Calculated properties

1. Cu1 Ga1 Hf4 in P4/mcc, no. 124, (101)-oriented surface, 8.1 Å slab: PBEsol density of states within about 0.2 eV of the Fermi energy 0.986 states/eV per atom
2. ordered In0.5Al0.5As0.25Sb0.75 in P1, no. 1: PET-OMAD-S+D3(BJ) (machine-learned potential) ΔEf -0.05 eV atom⁻¹
3. Nb3 Ru1 in Fm-3m, no. 225: r2SCAN (remark: doubtful: the k-mesh, or the interpolation on it, may be too coarse) density of states within about 0.4 eV of the Fermi energy 0.598 states/eV per atom
4. Bi4 Se1 Y5 in I4/m, no. 87: r²SCAN+SOC (remark: doubtful: it includes the strain energy of another functional's geometry) ΔEf -1.29 eV atom⁻¹
5. RbO2F2 in C2/m, (010) surface, 6.6 Å film: PBEsol calculated band gap Eg 0.00 eV
6. Pd1 Sb1 Sr1 in P-6m2, no. 187, (11-20)-oriented surface, 4.5 Å slab: TASK vacuum work function 3.82 eV
7. Co1 Ni1 Si3 Ta1 in R3m, no. 160, (11-20)-oriented surface, 5.8 Å slab: HSE06 (remark: doubtful: it includes the strain energy of another functional's geometry) surface energy per unit area 2.16 J m⁻²
8. Ag1 As1 F1 La1, (100)-oriented film, film thickness ~8 Å, plane indexed on the ordered lattice, H replacing the outermost F atoms: WC density of states within about 0.2 eV of the Fermi energy 0.245 states/eV per atom
9. 4Hb-TaS2, Au dopant on a Ta site (site 1 of 2), substitution level 1/12: vdW-DF-C09 (remark: doubtful: it includes the strain energy of another functional's geometry) substitution energy E_sub 4.93 eV
10. Mg1 Ti2 Zr3 in P4/mmm, no. 123: rMS-RPBEl density of states within about 0.2 eV of the Fermi energy 1.075 states/eV per atom
11. Sr2Zn6Ga3 in P-62m, (10-10) surface, 13.3 Å film: BEEF-vdW vacuum work function 3.43 eV
12. Bi1 In1 Pd2 Ti2 in I-42d, no. 122, (110)-oriented surface, 6.6 Å slab: PBEsol surface energy per unit area 1.56 J m⁻²
13. USb2O6 in C2/m: r²SCAN+D3(BJ) atomic volume 14.8 A^3/atom; vs experiment: volume 14.96 Å³/atom (diffraction)
14. Ca3MgO4 in Pmmm, Zn substituting for Mg, 1 in 4: HSE06 calculated maximum gap around the Fermi energy 5.200 eV, calculated electronic gap between occupied and empty levels 5.200 eV
15. Ba1 Cu1 S3 Y1 in Cmcm, no. 63, Ag dopant on a Cu site, substitution level 1/6: r2SCAN unit-cell edge length a 4.032 angstrom, b 13.56 angstrom, c 10.26 angstrom, ⟨dNN⟩ (dopant site, 4-fold coordination) 2.526 angstrom, lattice volume change on a per-atom basis 0.954 %
16. Hf1 N2 Ti2 in Immm, no. 71, (100)-oriented surface, 6.2 Å slab: HSE06 density of states within about 0.2 eV of the Fermi energy 0.392 states/eV per atom
17. Cd1 O3 Sr2 in Immm, no. 71, neutral O vacancy (site 2 of 2), 30 atoms per supercell, pure elements as reference: HSE06 defect formation energy 4.53 eV
18. ordered YGa0.75Al0.25 in Pmm2, no. 25, neutral Al antisite on the Y site (next to 2 Al and 5 Ga), 32-atom simulation cell: LDA density of states within about 0.4 eV of the Fermi energy 0.807 states/eV per atom
19. As1 Ga1 Mg1 in C2, no. 5, (100)-oriented surface, 3.7 Å slab: HSE06 calculated band gap Eg 0.20 eV
20. B3 Pd7 in P63mc, no. 186, neutral B vacancy, 40-atom host supercell, Pd-rich regime: PBEsol defect formation energy -0.14 eV
21. Au2 Bi2 In1 Sb1, (11-20)-oriented film, approximately 9 Å thick, indexed in the unit cell of the ordered structure: optB86b-vdW (remark: doubtful) density of states within about 0.2 eV of the Fermi energy 0.504 states/eV per atom
22. Mg6STe3Se2 in C2/m: r2SCAN calculated band gap Eg 1.57 eV
23. Al3 Ge2 Sc3 Zn1 in P-62m, no. 189, (10-10)-oriented surface, 17.6 Å slab: HISS calculated band gap Eg 0.00 eV
24. ZrTe2 in R-3m, sheet, 1 layer: rVV10 density of states within about 0.2 eV of the Fermi energy 0.324 states/eV per atom
25. Mn1 N3 Sr3 in Cmcm, no. 63, Cd dopant on a Mn site, substitution level 1/4: r2SCAN maximum local spin moment 1.474 μB
26. Ag2 La1 Sn2 in P4/nmm, no. 129: BEEF-vdW density of states within about 0.4 eV of the Fermi energy 0.450 states/eV per atom
27. Bi1 In2 Ni1 Pd1 in P3m1, no. 156, neutral In antisite on the Pd site, 30 atoms per supercell, pure elements as reference: HSE06 (remark: doubtful: it includes the strain energy of another functional's geometry) defect formation energy 2.20 eV
28. Pt1 S3 Se7 Sn4 in Cm, no. 8, nanosheet, 1L nanosheet: rev-vdW-DF2 hole effective mass (harmonic mean over directions) 0.514 mₑ
29. scheelite LuVO4, (101)-oriented surface, 9.0 Å slab: HSE12s electron affinity (EA) 2.37 eV
30. ordered CaZn0.5Cd0.5As0.75P0.25 in Pm, no. 6: r2SCAN ΔEf -0.86 eV atom⁻¹
31. Cu2 Ti1 in Fd-3m, no. 227, Ta dopant on a Ti site, substitution level 1/8: LDA (remark: doubtful) net spin magnetization integrated over the cell 11.81 μB
32. In1 Sb2 Se1 in P-1, no. 2: HSE06 unit-cell edge length a 4.120 angstrom, b 7.481 angstrom, c 9.314 angstrom, crystal density 5.200 g/cm^3, mean nearest-neighbour distance 2.747 angstrom, minimum interatomic distance 2.669 angstrom